Simulation summary

compound; symmetry; system; functional; result; measured
GaAs (dopant: Mg, doping density: 10^17.9/cm³, growth: 600 °C at anion share 0.5); -; -; VASP (PBEsol); "log10 of the hole concentration in cm⁻³ 17.85; μ − μ_sat -0.290 eV"; -
NaGa₄; I4/mmm; -; r²SCAN; "volumetric mass density 5.12 g/cm³; energy relative to competing phases -33 meV atom⁻¹; cohesive energy (E_coh) 2.67 eV per atom; electronic DOS g(EF) 0.18 per eV per atom"; -
ScBeAlC₂ (011̄2); P3m1; -; r²SCAN; surface energy γ 2.05 J/m2; -
GeAsSe; Pnna; -; r2SCAN+D4; net magnetic moment μ 0.00 μ_B/atom; -
CoCuGe; P4/nmm; -; r²SCAN; calculated bandgap energy 0.00 eV; -
Rh₂Si (210); Pnma; -; PET-MAD, on a structure that it relaxed and DFT didn't; "energy of adsorption of COOH from a machine-learning force field (MLFF) at the MLFF-relaxed geometry -1.90 eV; energy of adsorption of HCOO from a machine-learning force field (MLFF) at the MLFF-relaxed geometry -1.94 eV; adsorption energy difference E_ads(COOH) − E_ads(HCOO) from MLIP relaxations 0.03 eV"; -
ordered Mg₀.₅Cd₀.₅Cl₂; P2/m; ion: Mn2+, site: Mg; a hybrid's calculation of manganese's light (HSE06 ΔSCF on r2SCAN+U's structure, scaled to measurement); photon energy of Mn(II) emission 1.89 eV; -
YScGe2; Pmmn; (111) surface; r²SCAN; surface energy γ 1.00 J/m2; -
InZrF₇; P2₁; -; r2SCAN+rVV10; enthalpy of formation -3.48 eV per atom; -
CaBeZnAs2; P2/m; -; r2SCAN+rVV10; enthalpy of formation -0.76 eV per atom; -
KCaP; P4/nmm; -; r2SCAN+U ΔSCF, scaled to measurement; estimated energy of the first 4f–5d absorption band of Eu²⁺ 1.81 eV; -
LiGaSi₂N₄; I4̄2m; -; HSE; calculated bandgap energy 4.46 eV; -
ZrPt₆Sn; Fm3̄m; -; r²SCAN; mean atomic volume 16.3 Å³/atom; -
Si(SMe)4 (T = 450 °C); -; -; B3LYP-D3(BJ) energies with OrbMol vibrations in transition-state theory; log₁₀ of the oxide selectivity S_oxide -1.05; -
BiSCl (0001); P3̄m1; -; r2SCAN+rVV10; surface energy γ 0.12 J/m2; -
CdGaAlTe₄; I4̄; -; r2SCAN+rVV10; mean atomic volume 31.9 Å³/atom; -
Σ5(310) boundary in molybdenum decorated with boron and beryllium; -; -; our DFT code (PBE); "grain-boundary energy γGB -0.760 J/m2; embrittlement energy -0.608 eV per solute; grain-boundary expansion eGB 0.523 Å"; -
BiO(NO3); Pcca; (010) surface; r2SCAN+rVV10; "IE (semilocal DFT) 8.67 eV; semilocal EA 5.60 eV"; -
ZrO2: monoclinic ZrO2 with 1 Cl, 1 Nb and 1 O added, and 1 Zr removed, structure 432049; -; -; our DFT code (PBEsol); ΔE vs. initial structure -0.72 eV; -
ZrOI₂; R3m; -; r2SCAN+rVV10; enthalpy of formation -1.91 eV per atom; -
Cs2SnCl4; Aea2; -; r2SCAN+rVV10; enthalpy of formation -1.88 eV per atom; -
SmVB₄; Pbam; -; r²SCAN; "modulus of rigidity 191 GPa; Young's modulus E 439 GPa"; -
Ba₂GeS₄; P2₁/m; -; r2SCAN+rVV10; mean atomic volume 27.3 Å³/atom; Ba2GeS4 (Pnma): volume 26.92 Å³/atom (diffraction)
Bi(IO₃)₂Cl; C2; -; vdW-DF3-opt2; mean atomic volume 17.7 Å³/atom; -
SrSnS₃ (001); Pnma; -; r2SCAN+rVV10; surface energy γ 0.58 J/m2; -
TlAg₂AuTe₂ (101̄); C2/m; -; r2SCAN+rVV10; surface energy γ 0.49 J/m2; -
ThGeSe; P4/nmm; -; r2SCAN+rVV10; enthalpy of formation -1.45 eV per atom; -
CsCl-type OsSi (210); -; -; r²SCAN; electron work function 4.85 eV; -
Ti₃Ge₂N₄; P6₃/mmc; -; r²SCAN; net magnetic moment μ 0.00 μ_B/atom; -
vacancy on a threefold site of HfO₂ at a relative chemical potential Δμ(O) of −2 eV; -; -; our DFT code (r2SCAN, Freysoldt); "thermal trap depth of the first electron 1.84 eV; relaxation energy E_rel of the first electron 1.11 eV; U_eff 0.561 eV; binding energy Eb 0.000 eV"; -
Sr₃Pd₁₃Sb₂; P4/mmm; -; r²SCAN; net magnetic moment μ 0.00 μ_B/atom; -
In4AsSb3 on AlGa3Sb4 at +0.6% strain, anion first; -; -; GGA-PBEsol; strain magnitude in the barrier 3.91 %; -